DFT results

Within DFT (LDA), F2 K3 N4 Rb1 (Cm) (pressure: 15 GPa) is found to have a volume per atom of 13 Å3/atom. Within DFT (r2SCAN), ZrSiSb2 (Amm2) is found to have a volume per atom of 22 Å3/atom. C1 Si2 Sn5 (P3m1) (pressure: 4 GPa) was studied in DFT (PBEsol), where its volume per atom equals 24 Å3/atom. Within PET-MAD-S 1.6 (machine-learned potential), Ba1 Pb3 Se4 (Cmmm) is found to have a volume per atom of 31 Å3/atom. TaFeNi2 (I4/mmm) was studied in EAM (force field), where its volume per atom equals 12 Å3/atom. Within DFT (r2SCAN), Al1 Nb4 (C2/m) is found to have a volume per atom of 18 Å3/atom. Within hybrid DFT (HSE06), CuSn2GaO4 (C2/m) is found to have a volume per atom of 14 Å3/atom. As measured, unstrained TiPt3 (Pm-3m) has a volume of 14.80 Å³/atom (diffraction). L12 TiPt3 (Pm-3m) (-2% uniaxial strain along [111]) was studied in DFT (r2SCAN), where its volume per atom equals 15 Å3/atom.